Cu3ZnO4 (P2/c) / r2SCAN / theoretical Eg: 0.66 eV
rubidium auride (Fm3̄m, #225) / HSE06 / theoretical Eg: 2.65 eV
magnesium antimonate (P4₂/mnm, #136) / r2SCAN / theoretical Eg: 2.11 eV; vs measured: optical gap 4.05 eV (the middle of three measurements from 3.86 to 4.3 eV, at an unstated temperature)
CsAgBr₂ (Cmcm, #63) / r2SCAN / theoretical Eg: 2.57 eV
MgMn₂MoO₆ (P1̄, #2) / r2SCAN+U / theoretical Eg: 1.06 eV
Sr₄Sn₅W₂O₁₂ (P1̄, #2), non-spin-polarized / r2SCAN / theoretical Eg: 0.00 eV
In₂Sn₂S₅ (Cmc2₁, #36) / r2SCAN+rVV10 / theoretical Eg: 0.44 eV
KAlH4 (Pnma) / HSE06 / theoretical Eg: 6.22 eV
CaSiAs₂ (I4̄2d, #122) / G0W0 with spin-orbit coupling / theoretical Eg: 1.86 eV
B₅C₃₆N₅ (P1, #1) / HSE06 / theoretical Eg: 0.52 eV
MgBO₂F (Pbca, #61) / r2SCAN / theoretical Eg: 7.62 eV
V9InSn2 (P-3c1) / PBEsol / theoretical Eg: 0.00 eV
LaBi₃O₆ (P1̄, #2) / r2SCAN+rVV10 / theoretical Eg: 2.12 eV
Li4Y3SbF16 (P-4) / r2SCAN / theoretical Eg: 5.50 eV
Ac₄Ni₃Pt₂Hf₅Ge₄As₂F₁₀ (R3m, #160) / HSE06 / theoretical Eg: 0.37 eV
Y₂ZrGeSe₆ (P1̄, #2) / HSE06+D3 / theoretical Eg: 0.83 eV
Ta₂MoN₅ (P2₁/c, #14), non-spin-polarized / r2SCAN / theoretical Eg: 0.00 eV
Co₄Si₃ (R3̄c, #167), non-spin-polarized / r2SCAN / theoretical Eg: 0.00 eV
Cu₅TeS₄ (P1, #1) / r2SCAN / theoretical Eg: 0.00 eV
BaSnNbN₃ (P2₁/c, #14) / r2SCAN / theoretical Eg: 1.36 eV
Li₂AgSiO₄ (C2/c, #15) / HSE06 / theoretical Eg: 2.04 eV
copper titanate (Cc, #9) / r2SCAN+U / theoretical Eg: 0.88 eV
Mn₆CoIr₂ (C2/m, #12) / r2SCAN / theoretical Eg: 0.00 eV
SrSc₂SiO₆ (P4/nmm, #129) / r2SCAN / theoretical Eg: 2.38 eV